r²SCAN predicts that La1 O6 Ru1 Sr1 Zn1 (space group Pc) has a volume per atom of 12.4 Å³/atom. r2SCAN+rVV10 gives Ge2 K2 O7 Pb2 (space group P-3) a volume per atom of 17.2 Å³/atom. r²SCAN predicts that Nb1 Ta1 W1 (space group Fmm2) has a volume per atom of 17.2 Å³/atom. r²SCAN predicts that Dy2 In1 Pd2 (space group P4/mbm) has a volume per atom of 21.7 Å³/atom. r²SCAN predicts that As4 Cd2 Si1 Sn1 (space group I-4) has a volume per atom of 26.1 Å³/atom. When Mg3 O14 P2 Pb3 Te1 (P321) is measured, the volume is 13.88 Å³/atom (296 K, diffraction). r2SCANh gives Mg3 O14 P2 Pb3 Te1 (space group P321) a volume per atom of 13.9 Å³/atom. r2SCAN+rVV10 predicts that Ba1 O3 Se1 (space group P2<sub>1</sub>/m) has a volume per atom of 17.1 Å³/atom. r2SCAN+rVV10 gives Ca4 O10 Ti3 (space group Pbca) a volume per atom of 11.6 Å³/atom. HSE06 gives CaZr(BO3)2 (space group R-3) a volume per atom of 11.4 Å³/atom. r2SCAN+U gives Mn2 Se6 Ta1 (space group C2/m) a volume per atom of 23.2 Å³/atom. r²SCAN gives Cu1 O2 Pt1 (space group Pmna) a volume per atom of 11.8 Å³/atom. r2SCAN+rVV10 gives Dy(HCO<sub>2</sub>)<sub>3</sub> (space group R3m) a volume per atom of 9.3 Å³/atom.